1. Cu2La2I (P-6m2), same cell size and shape as La2Ni2I: PBEsol calculated band gap Eg 0.00 eV
2. WS3 (Pm-3m): PBEsol electronic DOS in a window of about ±0.2 eV centered on the Fermi energy 0.623 states/eV per atom, arithmetic mean of the Voigt and Reuss shear moduli 44.14 GPa, Young's modulus (Voigt–Reuss–Hill average) 116.0 GPa, elastic modulus C11 238.0 GPa, elastic modulus C12 37.24 GPa, elastic modulus C44 23.59 GPa
3. rock-salt AgCl, strained +1.12% in shear between [110] and [001]: PBEsol0 calculated lowest direct band-gap energy E_dir 4.659 eV; vs experiment: unstrained AgCl (Fm-3m): smallest direct gap = 5.1 eV (roughly, at an unstated temperature, from the absorption edge)
4. GeCO4 (C2), same cell size and shape as SiCO4: PBE me* 0.66 mₑ
5. B8 MgTe, (10-10) in-plane biaxial strain of -2%: PBEsol static dielectric constant ε0 17.6; vs experiment: unstrained MgTe (β, wurtzite, P63mc): static permittivity = 6.1
6. AlB3P4 (Amm2): rVV10 unit-cell edge length a 3.369 angstrom, lattice parameter b 14.72 angstrom, c 12.00 angstrom, mass per unit volume 2.046 g/cc, mean nearest-neighbour distance 1.940 angstrom
7. CoRu3AgCd3 (P4mm): r2SCAN net magnetization 0.63 μB/atom
8. MnAg2Si (Fm-3m): PET-OMat-S (machine-learned potential) (remark: doubtful: the cell is unstable against strain in DFT) elastic modulus C11 78.41 GPa, elastic modulus C12 103.5 GPa, elastic modulus C44 40.93 GPa
9. wurtzite ZnSe (P63mc), (0001) in-plane biaxial strain of +2%: PBE (0001) out-of-plane strain -1.085 %
10. AlNiNb (Amm2): PBE maximum site-projected spin moment 0.000 μB
11. InSc3O6 (R3), +2% biaxial strain in the (0001) plane: PBE E(ε) − E(0) 9.635 meV atom⁻¹, average of the two in-plane principal stresses (tension taken as positive) 6.414 GPa
12. Cd3S3O10 (P21): PBEsol mass per unit volume 4.606 g/cc, mean nearest-neighbour distance 1.658 angstrom, unit-cell edge length a 8.149 angstrom, lattice parameter b 5.191 angstrom, c 10.70 angstrom, interaxial angle β in the conventional cell 109.1 °
13. GaInO3 (R3m): RPBE (remark: doubtful: it relaxed to a cell whose proportions differ from the given one's by over 8%) me* 0.14 mₑ
14. WNb2 (P-3m1), +1% biaxial strain in the (0001) plane: PBE (0001) out-of-plane strain -1.463 %
15. ZnB12C2 (R-3m): PBEsol enthalpy of formation 0.04 eV per atom
16. Al2YLuO6 (P4/mmm), P = 3 GPa: PBEsol volume change -1.331 %